Computed values

FeCl2·2H2O (C2/m) by r²SCAN+U+rVV10 and HSE06 (remark: has imaginary modes) -> high-frequency dielectric constant ε∞ 2.80, ionic dielectric constant 4.60, index of refraction 1.67, birefringence 0.106, below-bandgap Fresnel reflectance 0.063, electronic polarisability 9.75 Å³ per formula unit [measured: refractive index 1.702 (at 589 nm, greatest principal value, optical data)]
rock-salt ZrC (Fm-3m), electrons by HSE06 with spin–orbit coupling -> S (900 K, doping 1e+18 cm⁻³) -19 μV K⁻¹, S (900 K, doping 1e+19 cm⁻³) -19 μV K⁻¹, S (900 K, doping 1e+20 cm⁻³) -19 μV K⁻¹, S (900 K, doping 1e+21 cm⁻³) -22 μV K⁻¹